Relaxed structures from a DFT study of Cu on Li's site in LiTaO3 (R3c)

They can include metastable forms and reference structures, such as a clean host or a free molecule. Learned potentials proposed many of the starting structures, and made any amorphous part.

A periodic cell (CuLi15O48Ta16, charge +2, atomic moments summing to 1.9 μB), relaxed in r2SCAN with forces of up to 0.37 eV/Å left:
80
Lattice="5.1374 -8.8982 0 -5.1374 -8.8982 0 -5.1374 -2.9661 -9.201" pbc="T T T"
Li -5.14 -11.811 -9.158
Li -7.654 -7.443 -9.16
Li -2.62 -7.44 -9.155
Ta -5.135 -14.831 -8.459
Ta -7.778 -10.386 -8.464
Ta -2.533 -10.435 -8.464
Ta -5.11 -5.871 -8.461
Li -5.137 -8.89 -7.686
O -1.609 -15.013 -7.486
O -6.735 -11.678 -7.489
O -4.22 -10.61 -7.502
O -1.925 -8.895 -7.487
O -7.075 -8.834 -7.511
O -4.115 -7.249 -7.508
O -4.212 -19.423 -7.4
O -4.132 -16.133 -7.449
O -6.769 -15.049 -7.447
O -4.513 -13.311 -7.448
O -1.616 -11.735 -7.404
O -4.429 -4.431 -7.408
Li -2.592 -13.375 -6.852
Li -7.663 -13.343 -6.857
Li -0.017 -8.864 -6.847
Ta -2.568 -16.321 -6.203
Ta -5.136 -11.861 -6.202
Ta -0.002 -11.872 -6.228
Ta -2.569 -7.409 -6.205
O -3.528 -17.6 -5.163
O -3.195 -14.755 -5.212
O -6.169 -13.196 -5.213
O -3.544 -12.048 -5.162
O -0.912 -7.647 -5.202
O -3.211 -5.944 -5.16
O -0.995 -13.119 -5.103
O -5.871 -10.37 -5.137
O -0.581 -10.372 -5.105
O -3.509 -8.796 -5.148
O -6.044 -7.544 -5.142
O -3.551 -3.203 -5.098
Li -2.482 -10.447 -4.657
Li -5.134 -14.831 -4.619
Li 0.01 -14.733 -4.628
Li 2.468 -10.417 -4.646
Ta -5.134 -8.907 -4.13
Ta -2.618 -13.385 -3.878
Ta -0.012 -8.842 -3.876
Ta -2.511 -4.466 -3.883
Li 0.004 -11.86 -3.331
O 0.915 -13.619 -2.918
O -4.238 -13.536 -2.873
O -1.969 -11.773 -2.93
O 1.063 -10.2 -2.921
O 0.678 -7.35 -2.884
O -1.561 -5.801 -2.878
O -1.592 -14.64 -2.847
O -4.215 -10.129 -2.759
O -1.601 -9.086 -2.836
O -1.929 -2.963 -2.843
O -1.523 -17.98 -2.749
O -4.54 -7.499 -2.75
Li -2.564 -7.418 -2.259
Li 2.573 -7.398 -2.256
Li -0.01 -2.969 -2.249
Ta 0.002 -14.704 -1.574
Ta -2.466 -10.448 -1.578
Ta 2.463 -10.445 -1.573
Ta -0.003 -5.939 -1.566
Cu -5.14 -8.896 -1.393
O -0.963 -16.231 -0.619
O -3.535 -11.682 -0.57
O 1.923 -8.897 -0.567
O -3.294 -8.845 -0.623
O -3.531 -6.115 -0.565
O -0.879 -1.618 -0.615
O -0.707 -13.326 -0.505
O 1.603 -11.745 -0.512
O -0.918 -10.538 -0.505
O -1.022 -7.221 -0.55
O 1.629 -6.177 -0.547
O -0.598 -4.402 -0.55

A periodic cell (CuLi15O48Ta16, charge +3, atomic moments summing to 0.9 μB), relaxed in r2SCAN with forces of up to 0.51 eV/Å left:
80
Lattice="5.1374 -8.8982 0 -5.1374 -8.8982 0 -5.1374 -2.9661 -9.201" pbc="T T T"
Li -7.662 -16.26 -9.166
Li -2.634 -16.296 -9.17
Li -5.112 -11.922 -9.177
Cu 0.014 -11.864 -8.913
Ta -5.137 -14.829 -8.472
Ta -7.597 -10.349 -8.504
Ta -2.642 -10.277 -8.545
Ta -5.187 -6.047 -8.534
O -1.424 -11.72 -7.672
O -4.238 -19.534 -7.568
O -4.517 -4.316 -7.623
O -4.124 -16.15 -7.52
O -6.785 -15.043 -7.521
O -1.652 -15.05 -7.517
O -4.491 -13.29 -7.529
O -6.679 -11.695 -7.52
O -4.155 -10.6 -7.498
O -7.065 -8.868 -7.499
O -1.924 -8.838 -7.529
O -4.144 -7.218 -7.504
Li -5.147 -17.769 -6.913
Li -2.57 -13.368 -6.932
Li -7.673 -13.344 -6.932
Li -5.123 -8.896 -6.766
Ta -2.594 -16.316 -6.155
Ta -5.117 -11.887 -6.157
Ta -2.559 -7.393 -6.158
Ta 0.021 -11.864 -6.037
O -3.611 -17.649 -5.225
O -3.216 -14.784 -5.196
O -6.13 -13.187 -5.196
O -0.971 -13.221 -5.21
O -3.454 -12.09 -5.225
O -5.751 -10.333 -5.235
O -0.697 -10.342 -5.205
O -3.581 -8.713 -5.231
O -6.078 -7.635 -5.22
O -0.93 -7.619 -5.189
O -3.208 -5.839 -5.236
O -3.462 -3.125 -5.192
Li -5.138 -14.832 -4.641
Li -2.634 -10.368 -4.575
Li -7.66 -10.329 -4.571
Li -5.113 -5.984 -4.578
Ta -2.571 -13.38 -3.875
Ta -5.138 -8.894 -3.882
Ta -0.027 -8.889 -3.864
Ta -2.542 -4.437 -3.871
O -1.654 -18.017 -2.941
O -1.569 -14.678 -2.88
O -4.217 -13.558 -2.904
O 0.941 -13.549 -2.9
O -1.928 -11.828 -2.902
O -4.118 -10.222 -2.941
O 0.99 -10.211 -2.904
O -1.66 -9.089 -2.868
O 0.646 -7.366 -2.905
O -4.495 -7.348 -2.946
O -1.558 -5.778 -2.91
O -1.91 -2.919 -2.889
Li -2.549 -16.348 -2.345
Li -5.123 -11.835 -2.342
Li -2.606 -7.404 -2.342
Li 0.003 -11.863 -2.237
Ta 0.054 -14.804 -1.609
Ta -2.573 -10.454 -1.619
Ta 2.53 -10.359 -1.605
Ta -0.013 -5.944 -1.647
O -0.894 -16.254 -0.58
O -0.62 -13.318 -0.616
O -3.605 -11.719 -0.636
O 1.565 -11.675 -0.612
O -0.965 -10.589 -0.601
O -3.403 -8.891 -0.561
O 1.939 -8.813 -0.64
O -1.005 -7.294 -0.637
O -3.466 -6.161 -0.624
O 1.666 -6.108 -0.633
O -0.678 -4.407 -0.631
O -0.901 -1.589 -0.585

A periodic cell (CuLi15O48Ta16, charge +3, net moment 1 μB), relaxed in DD-RSH-CAM with forces of up to 0.17 eV/Å left:
80
Lattice="5.1374 -8.8982 0 -5.1374 -8.8982 0 -5.1374 -2.9661 -9.201" pbc="T T T"
Li -2.632 -16.302 -9.179
Li -5.127 -11.944 -9.186
Cu 0.05 -11.853 -8.947
Ta -2.748 -10.204 -8.627
Ta -5.125 -14.844 -8.481
Ta -7.614 -10.366 -8.519
Ta -5.175 -6.014 -8.509
O -4.278 -19.59 -7.605
O -1.473 -11.609 -7.598
O -4.57 -4.306 -7.598
O -4.114 -16.123 -7.511
O -6.76 -15.094 -7.533
O -1.632 -15.065 -7.511
O -4.537 -13.304 -7.517
O -6.703 -11.682 -7.512
O -4.2 -10.602 -7.543
O -7.126 -8.885 -7.496
O -1.954 -8.894 -7.516
O -4.129 -7.183 -7.501
Li -7.642 -13.391 -6.985
Li -5.15 -17.786 -6.943
Li -2.708 -13.542 -6.754
Li -5.144 -8.893 -6.764
Ta -2.576 -16.34 -6.163
Ta -5.128 -11.883 -6.168
Ta -2.555 -7.403 -6.161
Ta 0.101 -11.897 -6.021
O -3.596 -17.609 -5.195
O -3.165 -14.784 -5.217
O -0.966 -13.179 -5.196
O -6.131 -13.15 -5.18
O -3.48 -12.124 -5.239
O -0.607 -10.369 -5.207
O -5.716 -10.335 -5.236
O -3.583 -8.692 -5.227
O -6.081 -7.667 -5.228
O -0.942 -7.653 -5.193
O -3.152 -5.854 -5.226
O -3.433 -3.126 -5.142
Li -5.114 -14.836 -4.706
Li -2.611 -10.391 -4.621
Li -7.629 -10.298 -4.565
Li -5.105 -6.003 -4.589
Ta -2.57 -13.371 -3.863
Ta -5.123 -8.907 -3.885
Ta -0.019 -8.89 -3.863
Ta -2.542 -4.436 -3.851
O -1.628 -18.05 -2.948
O -1.564 -14.649 -2.886
O -4.215 -13.583 -2.921
O 0.969 -13.582 -2.902
O -1.97 -11.835 -2.898
O -4.107 -10.198 -2.938
O 1.023 -10.166 -2.872
O -1.627 -9.12 -2.881
O -4.532 -7.362 -2.939
O 0.611 -7.368 -2.891
O -1.573 -5.779 -2.899
O -1.918 -2.94 -2.844
Li -2.547 -16.356 -2.467
Li -5.095 -11.833 -2.369
Li -2.631 -7.444 -2.371
Li 0.004 -11.871 -2.244
Ta -0.066 -5.912 -1.675
Ta 0.034 -14.837 -1.589
Ta -2.571 -10.421 -1.605
Ta 2.555 -10.361 -1.59
O -0.909 -16.23 -0.566
O -0.584 -13.318 -0.621
O -3.617 -11.663 -0.624
O 1.577 -11.64 -0.596
O -0.972 -10.62 -0.602
O -3.339 -8.887 -0.578
O 1.977 -8.809 -0.608
O -1.006 -7.24 -0.607
O -3.493 -6.179 -0.621
O 1.622 -6.04 -0.648
O -0.644 -4.381 -0.63
O -0.901 -1.517 -0.537
Li -2.514 -13.216 0.001

A periodic cell (CuLi15O48Ta16, charge +2, net moment 2 μB), relaxed in DD-RSH-CAM with forces of up to 0.12 eV/Å left:
80
Lattice="5.1374 -8.8982 0 -5.1374 -8.8982 0 -5.1374 -2.9661 -9.201" pbc="T T T"
Li -7.665 -16.28 -9.189
Li -2.613 -16.298 -9.19
Li -5.12 -11.914 -9.194
Cu 0.004 -11.865 -8.923
Ta -5.138 -14.831 -8.476
Ta -7.626 -10.366 -8.509
Ta -2.622 -10.322 -8.506
Ta -5.163 -6.011 -8.51
O -4.247 -19.572 -7.615
O -1.473 -11.689 -7.613
O -4.548 -4.328 -7.616
O -4.116 -16.116 -7.515
O -6.763 -15.067 -7.519
O -1.629 -15.069 -7.521
O -4.529 -13.296 -7.523
O -6.682 -11.67 -7.517
O -4.16 -10.62 -7.499
O -7.118 -8.879 -7.502
O -1.957 -8.844 -7.526
O -4.131 -7.19 -7.498
Li -5.142 -17.783 -6.935
Li -2.575 -13.362 -6.938
Li -7.692 -13.35 -6.94
Li -5.135 -8.899 -6.802
Ta -2.585 -16.315 -6.163
Ta -5.126 -11.884 -6.162
Ta -2.557 -7.401 -6.162
Ta 0.001 -11.866 -6.082
O -3.607 -17.611 -5.217
O -3.178 -14.789 -5.198
O -6.145 -13.154 -5.192
O -0.99 -13.18 -5.199
O -3.492 -12.114 -5.214
O -5.727 -10.336 -5.233
O -0.638 -10.342 -5.204
O -3.586 -8.691 -5.227
O -6.088 -7.657 -5.227
O -0.944 -7.643 -5.192
O -3.168 -5.86 -5.221
O -3.5 -3.166 -5.198
Li -5.135 -14.83 -4.642
Li -2.616 -10.376 -4.592
Li -7.671 -10.343 -4.593
Li -5.115 -5.977 -4.592
Ta -2.57 -13.371 -3.865
Ta -5.138 -8.899 -3.885
Ta -0.018 -8.886 -3.864
Ta -2.549 -4.44 -3.864
O -1.635 -18.033 -2.941
O -1.559 -14.647 -2.88
O -4.198 -13.585 -2.901
O 0.958 -13.584 -2.899
O -1.968 -11.827 -2.902
O -4.111 -10.193 -2.938
O 1.014 -10.173 -2.896
O -1.63 -9.118 -2.882
O -4.523 -7.357 -2.944
O 0.61 -7.364 -2.902
O -1.546 -5.74 -2.898
O -1.942 -2.92 -2.886
Li -2.551 -16.341 -2.34
Li 0.002 -11.867 -2.262
Li -5.12 -11.839 -2.343
Li -2.597 -7.413 -2.348
Ta 0.04 -14.827 -1.592
Ta -2.58 -10.419 -1.593
Ta 2.547 -10.355 -1.592
Ta 0.003 -5.936 -1.621
O -0.898 -16.238 -0.579
O -0.589 -13.323 -0.612
O -3.602 -11.69 -0.629
O 1.569 -11.645 -0.605
O -0.969 -10.615 -0.605
O -3.337 -8.894 -0.58
O 1.959 -8.823 -0.635
O -1.016 -7.248 -0.624
O -3.482 -6.172 -0.629
O 1.649 -6.154 -0.621
O -0.626 -4.39 -0.627
O -0.897 -1.559 -0.577

A periodic cell (CuLi15O48Ta16, charge +1, net moment 1 μB), relaxed in DD-RSH-CAM with forces of up to 0.15 eV/Å left:
80
Lattice="5.1374 -8.8982 0 -5.1374 -8.8982 0 -5.1374 -2.9661 -9.201" pbc="T T T"
Li -7.678 -16.311 -9.183
Li -2.59 -16.306 -9.192
Li -5.13 -11.894 -9.193
Cu 0.015 -11.873 -9.071
Ta -5.139 -14.831 -8.478
Ta -7.647 -10.371 -8.505
Ta -2.619 -10.365 -8.463
Ta -5.143 -5.987 -8.493
O -4.245 -19.583 -7.641
O -4.553 -4.383 -7.559
O -4.12 -16.118 -7.513
O -6.761 -15.059 -7.517
O -1.626 -15.067 -7.527
O -4.533 -13.295 -7.52
O -6.703 -11.672 -7.504
O -1.602 -11.657 -7.468
O -4.219 -10.593 -7.507
O -7.105 -8.866 -7.509
O -1.963 -8.845 -7.522
O -4.13 -7.214 -7.502
Li -5.138 -17.806 -6.935
Li -2.587 -13.352 -6.903
Li -2.578 -4.451 -6.901
Li -5.143 -8.895 -6.828
Ta -2.572 -16.312 -6.175
Ta -5.139 -11.876 -6.167
Ta -2.557 -7.41 -6.169
Ta -0.011 -11.877 -6.133
O -3.58 -17.609 -5.22
O -3.178 -14.783 -5.216
O -6.152 -13.154 -5.2
O -0.994 -13.177 -5.2
O -3.513 -12.104 -5.21
O -5.742 -10.338 -5.216
O -0.596 -10.332 -5.223
O -3.578 -8.696 -5.217
O -6.08 -7.651 -5.224
O -0.937 -7.636 -5.204
O -3.172 -5.877 -5.218
O -3.512 -3.18 -5.211
Li -5.138 -14.823 -4.606
Li -7.689 -10.367 -4.59
Li -2.576 -10.378 -4.602
Li -5.12 -5.96 -4.586
Ta -2.568 -13.363 -3.879
Ta -5.137 -8.903 -3.879
Ta 0.003 -8.887 -3.882
Ta -2.566 -4.446 -3.869
O -1.623 -18.022 -2.921
O -1.565 -14.644 -2.894
O -4.193 -13.574 -2.909
O 0.944 -13.578 -2.907
O -1.942 -11.83 -2.928
O -4.114 -10.19 -2.922
O 1.022 -10.174 -2.901
O -1.611 -9.136 -2.927
O -4.527 -7.369 -2.924
O 0.616 -7.362 -2.91
O -1.557 -5.736 -2.904
O -1.953 -2.92 -2.898
Li -5.128 -11.851 -2.32
Li 0.006 -11.867 -2.279
Li -2.577 -7.433 -2.312
Li 2.581 -7.424 -2.279
Ta 0.014 -14.829 -1.589
Ta -2.55 -10.416 -1.606
Ta 2.55 -10.368 -1.592
Ta 0.013 -5.928 -1.601
O -0.982 -16.168 -0.599
O -0.595 -13.315 -0.611
O -3.58 -11.67 -0.617
O 1.581 -11.659 -0.601
O -0.93 -10.63 -0.628
O -3.146 -8.864 -0.647
O 1.959 -8.841 -0.613
O -1 -7.219 -0.607
O -3.507 -6.17 -0.621
O 1.626 -6.149 -0.608
O -0.618 -4.382 -0.633
O -0.906 -1.601 -0.603

A periodic cell (CuLi15O48Ta16), relaxed in DD-RSH-CAM with forces of up to 0.13 eV/Å left:
80
Lattice="5.1374 -8.8982 0 -5.1374 -8.8982 0 -5.1374 -2.9661 -9.201" pbc="T T T"
Li -5.147 -11.857 -9.179
Li -7.685 -7.409 -9.18
Li -2.569 -7.428 -9.181
Ta -5.138 -14.831 -8.472
Ta -7.714 -10.375 -8.464
Ta -2.574 -10.392 -8.464
Ta -5.129 -5.931 -8.464
O -4.166 -19.48 -7.454
O -4.123 -16.118 -7.504
O -6.76 -15.062 -7.509
O -1.621 -15.057 -7.511
O -4.526 -13.302 -7.513
O -6.696 -11.669 -7.504
O -1.591 -11.661 -7.452
O -4.202 -10.607 -7.511
O -1.954 -8.858 -7.512
O -7.082 -8.846 -7.514
O -4.122 -7.231 -7.506
O -4.512 -4.438 -7.46
Li -2.569 -13.348 -6.873
Li -5.137 -8.9 -6.887
Li -0.001 -8.898 -6.869
Li -2.561 -4.452 -6.868
Ta -2.562 -16.317 -6.182
Ta -5.138 -11.864 -6.181
Ta 0.001 -11.87 -6.193
Ta -2.57 -7.422 -6.18
O -3.569 -17.597 -5.205
O -3.174 -14.782 -5.218
O -6.15 -13.157 -5.214
O -1.012 -13.149 -5.2
O -3.521 -12.089 -5.205
O -5.748 -10.336 -5.214
O -0.599 -10.337 -5.204
O -3.578 -8.711 -5.21
O -6.076 -7.642 -5.209
O -0.939 -7.646 -5.214
O -3.174 -5.899 -5.209
O -3.515 -3.201 -5.197
Li 0.002 -14.823 -4.6
Li -2.556 -10.385 -4.602
Li 0.003 -5.934 -4.568
Li -2.57 -1.488 -4.598
Ta -2.572 -13.354 -3.889
Ta -5.138 -8.899 -3.885
Ta -0.006 -8.897 -3.887
Ta -2.565 -4.45 -3.886
O -1.617 -18.028 -2.905
O -1.556 -14.629 -2.913
O -4.189 -13.575 -2.911
O 0.944 -13.573 -2.91
O -1.948 -11.82 -2.915
O -4.127 -10.182 -2.898
O 1.01 -10.19 -2.907
O -1.618 -9.129 -2.919
O -4.528 -7.377 -2.905
O 0.613 -7.371 -2.915
O -1.557 -5.736 -2.905
O -1.959 -2.926 -2.919
Li 0 -11.866 -2.296
Li -2.554 -7.424 -2.274
Li 2.563 -7.401 -2.277
Li -0.015 -2.984 -2.278
Ta 0.009 -14.799 -1.593
Ta -2.54 -10.41 -1.595
Ta 2.535 -10.394 -1.591
Ta 0.002 -5.938 -1.568
O -1.057 -16.063 -0.628
O -0.613 -13.292 -0.615
O -3.57 -11.66 -0.598
O 1.552 -11.684 -0.612
O -0.929 -10.614 -0.612
O 1.967 -8.865 -0.604
O -3.093 -8.838 -0.637
O -1.004 -7.211 -0.595
O -3.525 -6.161 -0.597
O 1.619 -6.163 -0.599
O -0.597 -4.409 -0.605
O -0.971 -1.782 -0.626
Cu -5.122 -8.899 -0.518

A periodic cell (CuLi15O48Ta16, charge +4), relaxed in HSE06 with forces of up to 0.23 eV/Å left:
80
Lattice="5.1374 -8.8982 0 -5.1374 -8.8982 0 -5.1374 -2.9661 -9.201" pbc="T T T"
Li -2.634 -16.273 -9.175
Li -5.083 -11.949 -9.143
Cu 0.054 -11.784 -8.816
Ta -5.153 -14.835 -8.455
Ta -7.525 -10.342 -8.53
Ta -2.619 -10.284 -8.531
Ta -5.166 -6.091 -8.49
O -1.376 -11.695 -7.636
O -4.543 -4.245 -7.645
O -4.189 -19.458 -7.463
O -4.121 -16.12 -7.496
O -6.792 -15.061 -7.507
O -1.638 -15.021 -7.503
O -4.516 -13.299 -7.511
O -6.663 -11.667 -7.494
O -4.117 -10.629 -7.487
O -7.079 -8.861 -7.482
O -1.936 -8.847 -7.499
O -4.147 -7.241 -7.462
Li -5.16 -17.73 -6.965
Li -2.615 -13.404 -6.927
Li -7.631 -13.33 -6.921
Li -5.136 -8.927 -6.734
Ta -2.596 -16.322 -6.142
Ta -5.099 -11.889 -6.149
Ta -2.577 -7.404 -6.144
Ta -0.001 -11.874 -5.993
O -3.62 -17.633 -5.204
O -3.194 -14.791 -5.169
O -6.134 -13.163 -5.176
O -3.464 -12.116 -5.193
O -0.707 -10.358 -5.165
O -5.716 -10.33 -5.23
O -3.581 -8.696 -5.189
O -6.09 -7.644 -5.206
O -0.934 -7.614 -5.18
O -3.187 -5.852 -5.204
O -3.477 -3.137 -5.165
O -0.957 -13.222 -5.145
Li -5.128 -14.812 -4.725
Li -7.642 -10.32 -4.699
Li -2.662 -10.392 -4.579
Li -5.101 -6.017 -4.56
Ta -5.162 -8.892 -3.861
Ta -0.086 -8.853 -3.888
Ta -2.536 -4.447 -3.859
Ta -2.554 -13.402 -3.847
O -1.685 -18.041 -2.954
O -4.206 -13.578 -2.883
O 0.959 -13.566 -2.871
O -1.993 -11.824 -2.851
O -4.155 -10.198 -2.893
O 0.905 -10.24 -2.912
O -4.524 -7.351 -2.925
O 0.634 -7.398 -2.879
O -1.551 -5.763 -2.875
O -1.909 -2.929 -2.856
O -1.567 -14.668 -2.83
O -1.677 -9.078 -2.85
Li -5.103 -11.879 -2.501
Li -2.555 -16.355 -2.425
Li -2.623 -7.386 -2.412
Li -0.083 -11.914 -2.225
Ta 2.383 -10.373 -1.709
Ta 0.017 -5.944 -1.653
Ta 0.088 -14.806 -1.583
Ta -2.595 -10.413 -1.592
O -0.61 -13.329 -0.595
O -3.665 -11.653 -0.6
O 1.528 -11.662 -0.611
O -1.007 -10.597 -0.574
O 2.012 -8.862 -0.615
O -0.949 -7.292 -0.605
O -3.441 -6.15 -0.61
O 1.686 -6.144 -0.626
O -0.638 -4.433 -0.579
O -0.95 -1.62 -0.578
O -0.8 -16.279 -0.488
O -3.41 -8.846 -0.489
Li -2.514 -13.287 -0.006

A periodic cell (CuLi15O48Ta16, charge +3, net moment 3 μB), relaxed in HSE06 with forces of up to 0.24 eV/Å left:
80
Lattice="5.1374 -8.8982 0 -5.1374 -8.8982 0 -5.1374 -2.9661 -9.201" pbc="T T T"
Li -2.629 -16.306 -9.173
Li -7.658 -16.181 -9.194
Li -5.118 -11.943 -9.175
Cu 0.029 -11.851 -8.945
Ta -2.737 -10.206 -8.627
Ta -5.126 -14.848 -8.478
Ta -7.603 -10.366 -8.522
Ta -5.179 -6.027 -8.507
O -4.264 -19.556 -7.572
O -1.442 -11.589 -7.615
O -4.549 -4.322 -7.58
O -4.121 -16.141 -7.511
O -6.774 -15.085 -7.535
O -1.646 -15.054 -7.512
O -4.522 -13.301 -7.522
O -6.701 -11.693 -7.514
O -4.194 -10.596 -7.534
O -7.1 -8.881 -7.499
O -1.932 -8.885 -7.514
O -4.134 -7.205 -7.499
Li -7.638 -13.388 -6.98
Li -5.157 -17.788 -6.93
Li -2.714 -13.536 -6.751
Li -5.138 -8.901 -6.76
Ta -2.575 -16.346 -6.16
Ta -5.127 -11.881 -6.165
Ta -2.56 -7.399 -6.156
Ta 0.09 -11.891 -6.017
O -3.59 -17.629 -5.193
O -3.181 -14.784 -5.22
O -6.125 -13.167 -5.186
O -0.966 -13.195 -5.201
O -3.466 -12.111 -5.245
O -0.636 -10.361 -5.204
O -5.732 -10.332 -5.235
O -3.576 -8.708 -5.227
O -6.072 -7.653 -5.224
O -0.934 -7.637 -5.194
O -3.175 -5.847 -5.232
O -3.429 -3.11 -5.152
Li -5.114 -14.835 -4.703
Li -2.612 -10.391 -4.615
Li -7.633 -10.3 -4.556
Li -5.107 -5.999 -4.578
Ta -2.571 -13.372 -3.86
Ta -5.123 -8.908 -3.881
Ta -0.026 -8.89 -3.862
Ta -2.545 -4.435 -3.858
O -1.64 -18.039 -2.947
O -1.571 -14.665 -2.892
O -4.227 -13.565 -2.929
O 0.954 -13.564 -2.911
O -1.95 -11.833 -2.903
O -4.115 -10.214 -2.934
O 1.006 -10.182 -2.877
O -1.643 -9.104 -2.881
O -4.515 -7.356 -2.942
O 0.629 -7.366 -2.896
O -1.581 -5.788 -2.9
O -1.906 -2.935 -2.854
Li -2.551 -16.356 -2.486
Li -5.098 -11.84 -2.363
Li -2.628 -7.436 -2.368
Li 0.001 -11.872 -2.239
Ta -0.057 -5.917 -1.673
Ta 0.037 -14.823 -1.593
Ta -2.566 -10.425 -1.6
Ta 2.545 -10.373 -1.596
O -0.928 -16.21 -0.583
O -0.606 -13.31 -0.627
O -3.611 -11.677 -0.621
O 1.575 -11.665 -0.602
O -0.96 -10.608 -0.602
O -3.32 -8.877 -0.584
O 1.965 -8.814 -0.61
O -0.99 -7.26 -0.612
O -3.483 -6.166 -0.622
O 1.634 -6.028 -0.647
O -0.661 -4.386 -0.631
O -0.909 -1.556 -0.548

A periodic cell (CuLi15O48Ta16, charge +4), relaxed in DD-RSH-CAM with forces of up to 0.16 eV/Å left:
80
Lattice="5.1374 -8.8982 0 -5.1374 -8.8982 0 -5.1374 -2.9661 -9.201" pbc="T T T"
Li -2.664 -16.298 -9.177
Li -7.643 -16.243 -9.172
Li -5.098 -11.958 -9.181
Cu 0.003 -11.865 -8.816
Ta -5.139 -14.83 -8.46
Ta -7.561 -10.376 -8.544
Ta -2.647 -10.262 -8.539
Ta -5.204 -6.063 -8.547
O -4.306 -19.611 -7.631
O -1.411 -11.721 -7.628
O -4.552 -4.256 -7.632
O -4.116 -16.112 -7.5
O -6.761 -15.068 -7.502
O -1.634 -15.076 -7.502
O -4.534 -13.295 -7.508
O -6.675 -11.67 -7.497
O -4.117 -10.635 -7.475
O -7.156 -8.909 -7.479
O -1.962 -8.835 -7.509
O -4.139 -7.146 -7.478
Li -5.184 -17.716 -6.943
Li -2.613 -13.43 -6.945
Li -7.612 -13.347 -6.942
Li -5.135 -8.901 -6.743
Ta -2.6 -16.336 -6.146
Ta -5.103 -11.887 -6.143
Ta -2.57 -7.377 -6.145
Ta 0 -11.868 -5.979
O -3.637 -17.622 -5.202
O -3.178 -14.8 -5.169
O -0.964 -13.209 -5.154
O -6.139 -13.146 -5.163
O -3.47 -12.133 -5.197
O -0.676 -10.353 -5.16
O -5.708 -10.337 -5.223
O -3.599 -8.672 -5.219
O -6.101 -7.675 -5.217
O -0.959 -7.641 -5.163
O -3.166 -5.831 -5.205
O -3.491 -3.131 -5.155
Li -5.139 -14.833 -4.708
Li -2.666 -10.372 -4.601
Li -7.644 -10.306 -4.605
Li -5.096 -6.023 -4.601
Ta -2.569 -13.414 -3.851
Ta -5.14 -8.899 -3.872
Ta -0.053 -8.872 -3.852
Ta -2.522 -4.419 -3.848
O -1.641 -18.039 -2.937
O -4.202 -13.58 -2.88
O 0.972 -13.58 -2.86
O -1.97 -11.844 -2.867
O -4.104 -10.194 -2.934
O 1.001 -10.164 -2.859
O -4.53 -7.35 -2.939
O 0.613 -7.364 -2.883
O -1.549 -5.743 -2.879
O -1.569 -14.667 -2.832
O -1.643 -9.105 -2.836
O -1.925 -2.917 -2.84
Li -2.557 -16.363 -2.42
Li -5.105 -11.834 -2.436
Li -2.617 -7.403 -2.427
Li 0.001 -11.868 -2.222
Ta 0.002 -5.937 -1.664
Ta 0.084 -14.808 -1.603
Ta -2.586 -10.476 -1.611
Ta 2.505 -10.323 -1.607
O -0.574 -13.341 -0.588
O -3.63 -11.696 -0.622
O 1.574 -11.621 -0.583
O -0.994 -10.621 -0.584
O 1.967 -8.797 -0.629
O -0.99 -7.271 -0.609
O -3.465 -6.193 -0.624
O 1.651 -6.123 -0.605
O -0.661 -4.405 -0.61
O -0.839 -16.317 -0.492
O -3.437 -8.903 -0.495
O -0.859 -1.469 -0.491

A periodic cell (CuLi15O48Ta16, charge +4), relaxed in DD-RSH-CAM with forces of up to 0.12 eV/Å left:
80
Lattice="5.1374 -8.8982 0 -5.1374 -8.8982 0 -5.1374 -2.9661 -9.201" pbc="T T T"
Li -2.71 -16.323 -9.172
Li -7.642 -16.249 -9.166
Li -5.041 -11.968 -9.188
Cu -0.039 -11.91 -8.992
Ta -7.491 -10.33 -8.604
Ta -5.212 -6.183 -8.607
Ta -5.148 -14.822 -8.47
Ta -2.622 -10.288 -8.522
O -1.371 -11.703 -7.589
O -4.655 -4.33 -7.61
O -4.2 -19.509 -7.459
O -4.1 -16.084 -7.5
O -6.76 -15.073 -7.498
O -1.604 -15.038 -7.493
O -4.557 -13.276 -7.518
O -6.731 -11.643 -7.473
O -4.128 -10.632 -7.483
O -7.098 -8.86 -7.522
O -1.927 -8.858 -7.497
O -4.134 -7.233 -7.516
Li -2.634 -13.42 -6.969
Li -5.169 -17.582 -6.817
Li -7.429 -13.365 -6.75
Li -5.136 -8.907 -6.734
Ta -2.581 -16.322 -6.153
Ta -2.581 -7.411 -6.16
Ta -5.104 -11.856 -6.15
Ta -0.102 -11.834 -5.948
O -3.634 -17.61 -5.218
O -3.176 -14.795 -5.171
O -6.163 -13.14 -5.206
O -3.497 -12.12 -5.18
O -5.719 -10.322 -5.219
O -3.599 -8.686 -5.211
O -6.091 -7.66 -5.209
O -0.955 -7.657 -5.185
O -3.162 -5.858 -5.216
O -3.54 -3.156 -5.224
O -0.987 -13.214 -5.119
O -0.739 -10.351 -5.088
Li -5.154 -14.831 -4.797
Li -7.67 -10.324 -4.624
Li -5.087 -6.016 -4.607
Li -2.701 -10.368 -4.545
Ta -5.151 -8.889 -3.866
Ta -2.55 -4.444 -3.855
Ta -2.57 -13.388 -3.833
Ta -0.04 -8.884 -3.835
O -1.637 -18.037 -2.921
O 0.965 -13.587 -2.871
O -4.216 -13.547 -2.865
O -1.998 -11.836 -2.852
O -4.103 -10.171 -2.918
O 0.999 -10.164 -2.871
O 0.655 -7.361 -2.9
O -4.537 -7.339 -2.94
O -1.548 -5.755 -2.905
O -1.946 -2.918 -2.891
O -1.587 -14.659 -2.814
O -1.63 -9.08 -2.814
Li -5.127 -11.793 -2.505
Li -2.631 -7.397 -2.505
Li -2.534 -16.376 -2.419
Li -0.013 -11.866 -2.217
Ta 0.051 -5.952 -1.703
Ta 0.041 -14.816 -1.59
Ta -2.584 -10.412 -1.571
Ta 2.529 -10.365 -1.596
O -0.58 -13.327 -0.59
O -3.626 -11.668 -0.564
O 1.561 -11.643 -0.594
O -0.976 -10.614 -0.59
O 2.009 -8.829 -0.601
O -0.92 -7.292 -0.617
O -3.481 -6.203 -0.602
O 1.654 -6.137 -0.594
O -0.716 -4.48 -0.625
O -0.888 -1.581 -0.56
O -0.847 -16.269 -0.52
O -3.369 -8.898 -0.508
